{"formula": "NaNCO", "sg": "R3m", "case": "(11-20) surface, 5.2 Å film", "xc": "PBE", "VBM depth below vacuum [eV]": 5.9}
{"formula": "sodium hydride (NaH)", "sg": "I4/mmm", "case": "neutral interstitial oxygen, under +1% of biaxial strain in the (001) plane, 32-atom cell", "xc": "PBE", "computed largest gap near E_F [eV]": 3.698, "computed energy gap between occupied and unoccupied states [eV]": 3.698}
{"formula": "Ga4AlP2N3", "sg": "Cm", "xc": "PBE", "formation energy [eV atom⁻¹]": -0.4}
{"formula": "titanium nickel silicide (TiNiSi2)", "sg": "Pmmn", "xc": "PBEsol", "DOS near E_F (about ±0.4 eV) [states/eV per atom]": 0.450}
{"formula": "LuTlAsCl", "sg": "R3m", "case": "free-standing 2D crystal, 4 layers", "xc": "PBE+D3(BJ)", "remark": "doubtful", "VBM depth below vacuum [eV]": 5.0}
{"formula": "delafossite CuRhO2", "sg": "R-3m", "case": "Pd substituting for Rh, 25% Pd", "xc": "PBE", "remark": "doubtful: the moment doesn't fit the electron count, so bands are partly filled on this k-mesh", "total spin magnetic moment of the cell [Bohr magnetons]": 0.563, "maximum site-projected spin moment [Bohr magnetons]": 0.300}
{"formula": "niobium iridium germanide (NbIrGe)", "sg": "Pnma", "case": "(010) surface, 5.9 Å film", "xc": "PBE", "electron work function [eV]": 4.6}
{"formula": "ZrWMo2Si4", "sg": "Pmm2", "case": "Sc substituting for W, 1 in 4", "xc": "SevenNet-0 (machine-learned potential)", "ΔE_sub [eV]": -1.2}
{"formula": "indium gallium aluminum arsenide (In4GaAlAs6)", "sg": "Cm", "xc": "PET-OMAD-S (machine-learned potential)", "cell volume per atom [A^3/atom]": 26}
{"formula": "palladium phosphide (PdP2)", "sg": "C2/c", "case": "(001) surface, 9.9 Å film", "xc": "PBEsol", "mean nearest-neighbour (NN) spacing [Å]": 2.228, "z_max − z_min of the slab's atomic positions [Å]": 8.672, "separation of the closest pair of atoms [Å]": 2.167}
{"formula": "2H-CuGaO2", "case": "(10-10) surface, 7.6 Å film", "xc": "PBEsol", "VBM depth below vacuum [eV]": 4.9}
{"formula": "Pt2Mo-type VNi2", "case": "(001) surface, 11.3 Å film", "xc": "PET-OMAD-S (machine-learned potential)", "surface formation energy [J m⁻²]": 2.8}
{"formula": "ordered Sn0.125Si0.375Ge0.5", "sg": "P3m1", "case": "arsenic-for-germanium substitution (site 3 of 4), 1 in 16", "xc": "AM05", "remark": "doubtful: it includes the strain energy of another functional's geometry", "ΔE_sub [eV]": 0.5}
{"formula": "ordered In0.5Ga0.5S0.5Se0.5", "sg": "R3m", "case": "free-standing 2D crystal, 1 layer", "xc": "HSE06@PBE", "computed smallest direct gap [eV]": 2.126}
{"formula": "InGa2PAs2", "sg": "P3m1", "case": "(11-20) surface, 6.2 Å film", "xc": "PBE", "surface formation energy [J m⁻²]": 0.5}
{"formula": "delafossite CuAlO2", "sg": "R-3m", "case": "under +0.8% of biaxial strain in the (0001) plane", "xc": "PBEsol", "unit-cell parameter a [Å]": 2.874, "cell parameter along the c axis [Å]": 16.88, "measured": "unstrained CuAlO2 (R-3m): a = 2.861, c = 16.974 Å (powder X-ray diffraction)"}
{"formula": "Ba2LaSbO6", "sg": "C2/m", "case": "(010) surface, 9.1 Å film", "xc": "PBE+D3(BJ)", "VBM depth below vacuum [eV]": 4.8}
{"formula": "galena (PbS)", "sg": "Fm-3m", "case": "(001) surface, 15.0 Å film", "xc": "r2SCAN", "electron affinity (EA) [eV]": 3.3, "measured": "PbS (Fm-3m): electron affinity = 4.6 eV (300 K)"}
{"formula": "GeSiCSn", "sg": "R3m", "case": "(11-20) surface, 3.8 Å film", "xc": "PBEsol", "VBM depth below vacuum [eV]": 4.9}
{"formula": "potassium palladium bromide (K2PdBr4)", "sg": "P4/mmm", "xc": "PET-MAD-S 1.6 (machine-learned potential)", "formation energy [eV atom⁻¹]": -1.5, "measured": "formation enthalpy = -938.1 kJ/mol, or -1.389 eV/atom (298 K)"}
{"formula": "ordered Ga0.5Al0.5", "sg": "R-3m", "case": "lead-for-gallium substitution, 1 in 25", "xc": "LDA", "DOS near E_F (about ±0.4 eV) [states/eV per atom]": 0.385}
{"formula": "Ir-Pt compound Ir3Pt", "sg": "Pm-3m", "xc": "PET-OMAD-S (machine-learned potential)", "cell volume per atom [A^3/atom]": 14}
{"formula": "Rh-Co compound RhCo", "sg": "P63/mmc", "case": "(10-10) surface, 9.1 Å film", "xc": "PBEsol", "DOS near E_F (about ±0.2 eV) [states/eV per atom]": 1.394, "spin polarization near the Fermi level [%]": -18.50, "maximum site-projected spin moment [Bohr magnetons]": 1.830}
{"formula": "Cd3TeSe2", "sg": "Cmc21", "xc": "GLLB-SC", "directionally averaged hole effective mass (harmonic mean) [m0]": 0.247}
{"formula": "ordered Sc0.5Ga0.25Al0.25N", "sg": "P4/mmm", "case": "(110) surface, 4.3 Å film", "xc": "SCAN", "electron affinity (EA) [eV]": 3.1}
{"formula": "Ga2NAs", "sg": "C2/m", "xc": "PBE", "computed E_gap [eV]": 0.0}
{"formula": "NiPO3", "sg": "C2/m", "case": "free-standing 2D crystal, 2 layers", "xc": "HSEsol", "remark": "not the ground state", "magnetization M [μ_B/atom]": 0.4}
{"formula": "lead tin oxide (PbSnO2)", "sg": "R3m", "case": "(11-20) surface, 3.8 Å film", "xc": "PBE", "mean nearest-neighbour (NN) spacing [Å]": 2.165, "z_max − z_min of the slab's atomic positions [Å]": 2.188, "separation of the closest pair of atoms [Å]": 2.138}
{"formula": "orthorhombic FeTe2", "case": "(001) surface, 7.8 Å film", "xc": "r2SCAN", "remark": "doubtful", "surface formation energy [J m⁻²]": 1.0}
{"formula": "CuAl2-type Fe2B", "xc": "PBE", "magnetization M [μ_B/atom]": 1.2, "measured": "saturation moment per atom = 1.27 μB (CuAl2 type)"}
{"formula": "Cd2Zn4S3Se3", "sg": "Cm", "xc": "r2SCAN+SOC", "remark": "doubtful: it includes the strain energy of another functional's geometry", "formation energy [eV atom⁻¹]": -0.8}
{"formula": "InGaAs2", "sg": "P3m1", "case": "(11-20) surface, 4.1 Å film", "xc": "r2SCAN", "mean nearest-neighbour (NN) spacing [Å]": 2.446, "z_max − z_min of the slab's atomic positions [Å]": 2.772, "separation of the closest pair of atoms [Å]": 2.397}